DFT results

Crystal & Space group & Case & Method & Result & measured \\
\hline
Cs$_2$Sn$_5$S$_{11}$ & P1 & - & HSE06 & calculated band gap 2.26 eV & - \\
Li5Ni2SbO8 & C2/m & double counting: following, kelvin: 600 & PBEsol+DMFT at 600 K & magnetic ions' share of the states at the poorer edge of that gap 46 % & - \\
CrVO4 & Cc & - & r²SCAN & calculated band gap 0.56 eV & CrVO4 (Cmcm): optical gap 2.62 eV (from a Tauc plot for direct transitions, at room temperature, by optical absorption, on a pressed polycrystalline pellet) \\
ZnHf(BO3)2 & P-31c & - & PBE & formation energy -2.48 eV/atom & - \\